According to DFT (PBEsol), Cs2Pb2Cl3I3 (Pmm2) (at 1 GPa) has an average electron effective mass of 0.24 m₀.
In experiments on H2Mg (alpha, rutile type, P42/mnm), the refractive index is 1.96 (at 589.3 nm, along c, optical measurement). At the DFT (PBEsol) level, β-H2Mg (Pa-3) shows a minimum optical phonon frequency ω_min at the Γ point (imaginary modes negative) of 134.9 cm⁻¹, an average high-frequency dielectric constant of 4.861, an orientationally averaged refractive index in the long-wavelength limit of 2.205 and a refractive index difference ne − no of 0.000.